Calculated properties

PtAgCuAl (Pmmm, No. 47) / GGA-PBE / calculated E_gap: 0.00 eV
InP, uniaxial strain ε = -1.5% along [110] / HSE06@PBE / calculated E_gap: 1.29 eV [observed: unstrained InP (cubic (-43m), F-43m): band gap 1.35 eV]
Ti4C3N (R-3m), +1.5% biaxial strain in the (0001) plane / GGA-PBE / calculated E_gap: 0.00 eV
CaCdAsCl (Pmm2, No. 25), 1 GPa / HSE06@PBE / calculated E_gap: 0.30 eV
Sr₂HfZrO₆ (I4/m, No. 87), (001) biaxial strain, ε = -1% / LDA / calculated E_gap: 3.72 eV
Li₂SnF₆ (P3̄1m, No. 162), uniaxial [112̄0] strain of +1%, laterally clamped / PW91 / calculated E_gap: 4.41 eV
cubic BaZrO3 (Pm-3m), on the lattice of PbZrO3 / WC / calculated E_gap: 3.21 eV [observed: unstrained BaZrO3 (Pm-3m): band gap 5.02 eV (powder, diffuse reflectance)]
Ti₄CoAlN₂ (P6̄m2, No. 187), uniaxial strain ε = +1.5% along [0001] / WC / calculated E_gap: 0.00 eV
SnTiSe₄, freestanding sheet / AM05 / calculated E_gap: 0.00 eV
Cs₂SiP₂ (Ibam, No. 72), uniaxial [010] strain of -1.5%, laterally clamped / GGA-PBEsol / calculated E_gap: 1.23 eV
Cd₂ZnS₃ (I4̄m2, No. 119) / HSE06@PBE / calculated E_gap: 2.20 eV
TaRu₃C₄ (Cmmm, No. 65) / GGA-PBEsol / calculated E_gap: 0.00 eV
In₃BN₄ (P3m1, No. 156) / HSEsol / calculated E_gap: 0.96 eV
In₄PO₄I (C2/m, No. 12), uniaxial strain ε = +2% along [100] / GGA-PBEsol / calculated E_gap: 0.00 eV
SrMg₂Bi₂ (P3̄m1, No. 164) / PBE0@PBE / calculated E_gap: 1.62 eV
rock-salt LaAs (Fm3̄m, No. 225) / MS2 / calculated E_gap: 0.00 eV
Pb₃S₂Se (P3̄m1, No. 164), uniaxial strain ε = +0.75% along [0001] / PBEsol0 / calculated E_gap: 1.21 eV
TiSnS₂Se₂ (Pm, No. 6) / HSEsol / calculated E_gap: 0.00 eV
HfPtCl₆ (P312, No. 149), 3 GPa / vdW-DF-C09 / calculated E_gap: 0.00 eV
beta-quartz SiO₂, 10 GPa / HSE / calculated E_gap: 7.51 eV [observed: SiO2 (phase not stated) at ambient pressure: band gap 9.0 eV (300 K)]
ZrGe₂SiTe₈ (C2/m, No. 12) / HSE / calculated E_gap: 0.00 eV
AlGa2N3 (Cc), -1.5% uniaxial strain along [100], other dimensions held / GGA-PBE / calculated E_gap: 2.64 eV [observed: AlGa2N3 (alloy, P63mc): band gap 4.09 eV (film, photoluminescence peak)]
CaMgAsI (Pmm2, No. 25) / GGA-PBEsol / calculated E_gap: 1.02 eV
Li₂Co₃TaO₈ (R3̄m, No. 166), uniaxial strain ε = -2% along [0001] / GGA-PBE / calculated E_gap: 0.91 eV
AlNbO4 (P21/c) / HSE06@PBE / calculated E_gap: 3.61 eV
Pb₅Si₆ (C2/c, No. 15), 6 GPa / GGA-PBE / calculated E_gap: 0.00 eV
Mg₂TiZrO₆ (R3, No. 146) / PBEsol0 / calculated E_gap: 6.32 eV
cubic HfO₂ (Fm3̄m, No. 225) / HSE03 / calculated E_gap: 5.11 eV [observed: HfO2 (phase not stated): band gap 5.8 eV]
Nb8Al2C3N3 (P-3m1) / GGA-PBE / calculated E_gap: 0.00 eV
PtPdSi₂ (Pmc2₁, No. 26), +4.5% [010]/[100] shear strain / WC / calculated E_gap: 0.00 eV
CdZnO₂ (P3m1, No. 156) / HSE / calculated E_gap: 0.87 eV
InAlB₂N₄ (P3m1, No. 156) / r²SCAN+rVV10 / calculated E_gap: 0.00 eV